{"formula": "SiSe2", "sg": "I4_1/a, No. 88", "xc": "r²SCAN+rVV10", "density [g/cc]": 3.71, "signed distance to the hull of all other phases (positive above) [meV per atom]": 13, "E_coh [eV/atom]": 3.90, "experiment": "SiSe2 (phase not stated): density 3.665 g/cm³, cohesive energy 3.61 eV per atom (heats of formation)"}
{"formula": "Li2Ir2Zn3Ga", "sg": "Pn-3m, No. 224", "xc": "r²SCAN", "density [g/cc]": 10.26, "signed distance to the hull of all other phases (positive above) [meV per atom]": -3, "E_coh [eV/atom]": 3.51, "density of states at the Fermi level [per eV per atom]": 0.27}
{"formula": "MgO", "xc": "r²SCAN", "E_ST (hole) [eV]": 0.33, "separation between the STH level and the top of the valence band [eV]": 1.12, "O-centered hole polaron level depth [eV]": 1.12}
{"formula": "KHf4N5", "sg": "R-3m, No. 166", "xc": "r²SCAN+rVV10", "V/N [Å³/atom]": 12.8}
{"formula": "Be3Ga2Si6O18", "sg": "P6/mcc, No. 192", "xc": "GGA-PBEsol", "V/N [Å³/atom]": 12.1}
{"formula": "4H-Si", "xc": "r²SCAN", "V/N [Å³/atom]": 20.2, "experiment": "Si (Fd-3m): volume 20.02 Å³/atom (298 K, diffraction)"}
{"formula": "Ru3Rh", "sg": "P21/m", "case": "(001) surface", "xc": "r²SCAN", "electron work function [eV]": 5.02}
{"formula": "LiBS2", "sg": "I-42d, No. 122", "xc": "r²SCAN", "E_f [eV/atom]": -0.92}
{"formula": "RhV3S4", "sg": "C2/m, No. 12", "xc": "r²SCAN", "rigidity modulus [GPa]": 55, "Young's modulus of elasticity [GPa]": 142}
{"formula": "Lu2Ti3O7S2", "sg": "P2_1/m, No. 11", "xc": "HSE", "net magnetic moment μ [μB/atom]": 0.00}
{"formula": "Ni3Al2Ge(103) surface", "sg": "P4/mmm, No. 123", "case": "NSP calculation", "xc": "r²SCAN", "specific surface energy [J m⁻²]": 1.28}
{"formula": "Ba8Au9Bi9(11-21) surface", "sg": "P6_3mc, No. 186", "xc": "r²SCAN", "specific surface energy [J m⁻²]": 0.55}
{"formula": "CaMg2AsP", "sg": "P2_1/m, No. 11", "xc": "r²SCAN", "V/N [Å³/atom]": 22.3}
{"formula": "MoB2O6", "sg": "P-1", "xc": "r²SCAN", "rigidity modulus [GPa]": 25, "Young's modulus of elasticity [GPa]": 61}
{"formula": "Ba3Zr2O6(103) surface", "sg": "I4/mmm, No. 139", "xc": "r²SCAN", "specific surface energy [J m⁻²]": 0.85}
{"formula": "Co2MnGe(210) surface", "sg": "Fm-3m, No. 225", "xc": "r²SCAN", "electron work function [eV]": 4.15}